Within GGA-PBEsol, Fe7Ga in I4/mmm (-1.5% biaxial strain in the (110) plane) is found to have a net magnetic moment of 1.9 μB/atom.

Within r²SCAN, Hg₂Mn₂MgTe₅ in Imm2, no. 44 (fixed MgCd₂Hg₂Te₅ cell) is found to have a net magnetic moment of 1.0 μB/atom.

Ni₃Ti in Pm3̄m, no. 221 (fixed TiRh₃ cell) was studied in GAM, where its net magnetic moment equals 0.0 μB/atom.

Pr2Sn2O5S2 in I4/mmm was studied in HISS, where its net magnetic moment equals 0.4 μB/atom.

Within v2-sregTM, InCoSc₂ in P4/mmm, no. 123 (biaxially strained by -1.5% in the (100) plane, cell otherwise fixed) is found to have a net magnetic moment of 0.2 μB/atom.

GeVTe₃ in R3̄, no. 148 was studied in DFT-LDA, where its net magnetic moment equals 0.4 μB/atom.

Within GGA-PBEsol, Co₂Zn₂N in P4/mmm, no. 123 is found to have a net magnetic moment of 0.2 μB/atom.

Within r²SCAN, Ruddlesden-Popper Fe₂Sr₃O₆ (remark: not the ground state) is found to have a net magnetic moment of 0.9 μB/atom.

Within r2SCAN+D3(BJ), Cd₂RuTi₃ in P4/mmm, no. 123 is found to have a net magnetic moment of 0.0 μB/atom.

Within r²SCAN, GaCoMn₄ in C2/m, no. 12 is found to have a net magnetic moment of 2.1 μB/atom.

SrMoF6 in P312 was studied in BLYP, where its net magnetic moment equals 0.2 μB/atom.

Within mBEEF, α-VSr₂O₄ ((100) biaxial strain, ε = +2.4%) is found to have a net magnetic moment of 0.1 μB/atom.

Within BEEF-vdW, HfTiCrN₃ in Imm2, no. 44 is found to have a net magnetic moment of 0.4 μB/atom.

Within HSE, Dy4Ni4BiSb3 in P-43m is found to have a net magnetic moment of 1.7 μB/atom.

MoCs₂Cl₄Br₂ in I4/mmm, no. 139 was studied in DFT-LDA, where its net magnetic moment equals 0.2 μB/atom.

Within r2SCAN+SOC, hexagonal MnPtGa in P63/mmc is found to have a net magnetic moment of 1.4 μB/atom. Experimentally, it has a saturation moment per atom of 0.8767 μB (Ni2In type, powder, 4 K, VSM magnetometry).

Pt₃Co in C2/m, no. 12 ((001) biaxial strain, ε = +3.6%) was studied in HSE, where its net magnetic moment equals 0.9 μB/atom. Measurements on unstrained Co0.25Pt0.75 (Pm-3m) find a saturation moment per atom of 0.7 μB.

InGa3TiSb5 in R3m (on the lattice of InGa3AlSb5) was studied in TASK, where its net magnetic moment equals 0.1 μB/atom.

Fe₄TiSc in F4̄3m, no. 216 was studied in HSE12s (remark: doubtful), where its net magnetic moment equals 1.2 μB/atom.

VSnTe₄ in P6̄m2, no. 187 was studied in optB86b-vdW, where its net magnetic moment equals 0.2 μB/atom.

Within LDA (VWN), Y3Co2Ga in P4/mmm (-0.75% biaxial strain in the (001) plane) (remark: doubtful) is found to have a net magnetic moment of 0.1 μB/atom.

Within r²SCAN, Fe₃Mn₂ in C2/m, no. 12 (remark: doubtful: the run may have ended in a false, metastable or unconverged electronic or spin state) is found to have a net magnetic moment of 1.8 μB/atom.

Within r2SCAN+SOC, AlV₆Ge in Pm3̄, no. 200 (remark: doubtful) is found to have a net magnetic moment of 0.3 μB/atom.

FeSn2 in Fmmm was studied in PBEsol+SOC, where its net magnetic moment equals 0.0 μB/atom.

Within HSE, Sc2TiGeN in P4/mmm (on the lattice of Sc2TiSnN) is found to have a net magnetic moment of 0.4 μB/atom.

Within GGA-PBEsol, Cr₃Rb₃Se₅S in Cm, no. 8 is found to have a net magnetic moment of 0.8 μB/atom.

CoCu2Ni in C2/m was studied in GGA-PBEsol, where its net magnetic moment equals 0.5 μB/atom.

CoWZrSi₂ in I4̄m2, no. 119 (biaxially strained by +3% in the (110) plane, cell otherwise fixed) was studied in r²SCAN, where its net magnetic moment equals 0.5 μB/atom.

CuCr₂MnN in P4/mmm, no. 123 was studied in PBEsol+SOC (remark: doubtful), where its net magnetic moment equals 0.2 μB/atom.

Au₅Ru in Cmmm, no. 65 was studied in r²SCAN, where its net magnetic moment equals 0.3 μB/atom.

Within HSE12s, Fe₂Sb₂O₇ in C2/m, no. 12 (fixed Fe₂As₂O₇ cell) (remark: doubtful: it relaxed to a cell whose proportions differ from the given one's by over 8%) is found to have a net magnetic moment of 0.7 μB/atom.

Within PBEsol+SOC, NiO in Fm3̄m, no. 225 (remark: not the ground state) is found to have a net magnetic moment of 0.7 μB/atom.